[LDA] WTiN (space group P31m): density of states within about 0.2 eV of the Fermi energy = 0.409 states/eV per atom
[PBEsol] Si4GeC3 (space group P-43m): V/N = 12.6 Å^3/atom
[PBE] YAl2N3 (space group Cmc21): computed smallest direct gap = 2.473 eV
[HSE06@PBE] Si3GeO8 (space group R-3), -1.5% biaxial strain in the (0001) plane: computed smallest direct gap = 5.252 eV
[PBEsol] AlCo2CuO4 (space group C2/m), ε_biax = -1.5% in the (001) plane: density of states within about 0.2 eV of the Fermi energy = 0.328 states/eV per atom, total energy per atom referenced to zero strain = 5.445 meV/atom, avg. in-plane stress (+ = tension) = -5.721 GPa
[HSE06@PBE] AlGaN2 (space group P3m1), ε_biax = -2.4% in the (0001) plane: computed electronic band gap = 3.95 eV
[optB88-vdW] Ga2Cr3Ta3 (space group Pmm2): density of states within about 0.2 eV of the Fermi energy = 0.894 states/eV per atom, largest single-site spin moment (m_max) = 0.000 Bohr magnetons
[PBE+D3(BJ)] 2H-CuInO2 (space group P63/mmc): V/N = 14.2 Å^3/atom [measured: CuInO2 (R-3m): volume = 13.60 Å³/atom (diffraction)]
[PBEsol] Fe2Pt3Co3 (space group P4mm), +2.4% biaxial strain in the (001) plane: lattice parameter a = 3.826 Å, c-axis length = 6.964 Å, mass density = 14.23 g/cm^3, average nearest-neighbor distance = 2.509 Å, shortest center-to-vertex distance in the Pt coordination polyhedron = 2.546 Å, longest Pt bond length in the first coordination shell = 2.783 Å
[PBEsol] glaserite-type NaK3Se2O8 (space group P-3m1), -1.5% axial strain in the [1-100] direction: total energy per atom referenced to zero strain = 0.548 meV/atom, uniaxial stress σ (positive in tension) = -0.721 GPa
[HSEsol] TiZr3O8 (space group Amm2): computed smallest direct gap = 4.421 eV
[HSE06@PBE] tin disulfide (space group I-42d), ε_biax = -1.5% in the (100) plane: computed electronic band gap = 2.58 eV [measured: unstrained SnS2 (berndtite, P-3m1): band gap = 2.1 eV]
[HSEsol] ReMoV2SeS7, freestanding sheet: computed electronic band gap = 1.21 eV
[PET-OMAD-S (machine-learned potential)] WHfO4 (space group Pc), strained +4.5% in shear between [001] and [010]: total energy per atom referenced to zero strain = 5.331 meV/atom, tangential stress = 4.256 GPa
[PET-OMat-S (machine-learned potential)] RuIrCo (space group P3m1): V/N = 13.2 Å^3/atom
[GFN1-xTB (tight binding)] Mo4S7Se (space group Pm), +0.75% axial strain in the [010] direction (remark: doubtful: it relaxed to a cell whose proportions differ from the given one's by over 8%): V/N = 18.3 Å^3/atom